Calculated properties

- Ge2ZnO3 in #11: HSE06 (remark: doubtful: it includes the strain energy of another functional's geometry) E_form -1.08 eV/atom
- GaAgMgBa in #160: PBEsol+D3(BJ)+SOC density of states within about 0.2 eV of the Fermi energy 0.657 states/eV per atom, Fermi-surface average of vF 3.537 10⁵ m/s
- CS2 in P42/mnm: rMS-RPBEl theoretical direct band gap 3.164 eV
- CrV2TiN4 in #65: PET-OMat-S (machine-learned potential) lowest optical-branch frequency at the BZ center (negative for an imaginary mode) -79.55 cm^-1
- Mo2PbSrO8 in #82, lattice fixed to that of CaPbMo2O8: LDA theoretical electronic band gap 2.90 eV
- Cu2SiSe3 in Cmc21: revPBE0 energy at which optical absorption first reaches 10 per micrometre 2.972 eV, R at 589 nm 24.49 %, n at 589 nm 2.959, imaginary refractive index (589 nm) 0.000, n at 193 nm 2.410, imaginary refractive index (193 nm) 1.489
- Sn4SeS3 in P-1: evGW0@r2SCAN theoretical electronic band gap 0.57 eV; vs experimental value: SnS0.75Se0.25 (alloy, orthorhombic, Pnma): smallest direct gap = 1.2 eV (film, UV-Vis transmission)
- SrVF6 in R-3m: PBEsol E_form -3.23 eV/atom
- Co2Ti3Al3 in P4/mmm: HSE06 mean atomic volume 13.9 Å^3/atom
- Sn3InZn4La4 in #6: LDA density of states within about 0.4 eV of the Fermi energy 0.590 states/eV per atom
- Ca2SnO4 in Pbam, +1.5% biaxial strain in the (001) plane: HSE06 a 5.833 Å, lattice parameter b 9.903 Å, c 3.241 Å, D_calc 4.663 g/cc, mean nearest-neighbour (NN) spacing 2.164 Å, shortest Ca–X distance (X in the first shell) 2.371 Å; vs experimental value: Ca2SnO4 (Pbam): a = 5.754, b = 9.702, c = 3.266 Å (diffraction, on the paper's own axes)
- SnCdAg2SSe3 in #39: r2SCAN D_calc 5.446 g/cc, mean nearest-neighbour (NN) spacing 2.524 Å, a 8.364 Å, lattice parameter b 8.499 Å, c 12.28 Å